PET-OMAD-S (machine-learned potential) run on NaNbS2 (P63/mmc) finished: V/N = 18 Å³ per atom; vs experimental value: volume = 17.81 Å³/atom (diffraction)